compound; space group; observed; functional; remark; result
Ti2NbCN2; P-3m1; -; PBEsol; doubtful: the k-mesh, or the interpolation on it, may be too coarse; average DOS within approximately ±0.2 eV of the Fermi level 0.358 states/eV per atom
tetragonal lead titanate; -; volume = 12.62 Å³/atom (298 K, diffraction); PBE; doubtful: it relaxed to a cell whose proportions differ from the given one's by over 8%; atomic volume 14 Å³/atom